Computed values

compound & space group & case & method & remark & result & observed \\
\hline
Gd2RuMnO6 & Fm-3m & fixed La2RuMnO6 cell & DFT (LDA) & - & ⟨dNN⟩ 2.045 Å; mean distance d_avg of the 12 nearest atoms from the Gd site 2.711 Å & - \\
rock-salt caesium chloride & Fm-3m & - & DFT (PBEsol) & - & lattice parameter a 6.889 Å; density 3.420 g/cm3; ⟨dNN⟩ 3.445 Å; shortest center-to-vertex distance in the Cs coordination polyhedron 3.445 Å; distance from Cs to its farthest first-shell neighbor 3.445 Å & a = 7.02 Å (halite type, high-temperature phase), density 3.23 g/cm³ (halite type, high-temperature phase) \\
Cu2PF & P-4m2 & - & DFT (PBEsol) & - & minimum optical phonon frequency ω_min at the Γ point (imaginary modes negative) 28.24 cm-1 & - \\
ordered MgTe0.5S0.5 & P4/mmm & - & PBE0@PBE & - & theoretical bandgap 2.34 eV & - \\
Pd2Si (dipalladium silicide) & P63/mmc & under an applied pressure of 1.5 GPa & AM05 & - & density of states N(E) averaged over approximately EF ± 0.2 eV 0.446 states/eV per atom & - \\
hcp titanium & - & - & DFT (PBEsol) & - & lattice parameter a 2.896 Å; unit cell dimension c 4.582 Å; density 4.778 g/cm3; ⟨dNN⟩ 2.836 Å; minimum pair distance r_min around Ti sites 2.836 Å & a = 2.95, c = 4.7 Å (hcp (A3)), density 4.506 g/cm³ (α) \\
CsAuO & Cmcm & - & DFT (PBEsol) & - & density 6.453 g/cm3; ⟨dNN⟩ 2.331 Å; lattice parameter a 5.797 Å; unit cell dimension c 5.809 Å; mean distance d_avg of the 2 nearest atoms from the Au site 2.015 Å & CsAuO (tetragonal, KAgO type, I-4): density 7.26 g/cm³ (directly measured density) \\
CsLaZr2O6 & Amm2 & - & DFT (r2SCAN) & without LO-TO splitting & maximum zone-center phonon frequency (no LO-TO splitting) 722 cm-1 & - \\
fluorite-type SnO2 & Fm-3m & - & MACE-MPA-0 (machine-learned potential) & - & minimum optical phonon frequency ω_min at the Γ point (imaginary modes negative) 319.9 cm-1 & - \\
Sr2PbTi3O9 & P4/mmm & under an applied pressure of 4 GPa & DFT (r2SCAN) & - & cell volume per atom 11.8 Å³/atom & - \\
2H-tungsten(IV) selenide & P63/mmc & -1.5% uniaxial strain parallel to [0001] & PBE+D3(BJ) & - & cell volume per atom 19.6 Å³/atom & unstrained WSe2 (P63/mmc): volume 20.26 Å³/atom (diffraction) \\
In2GaSb3 & C2221 & - & PBE+D3 & - & cell volume per atom 33.7 Å³/atom & - \\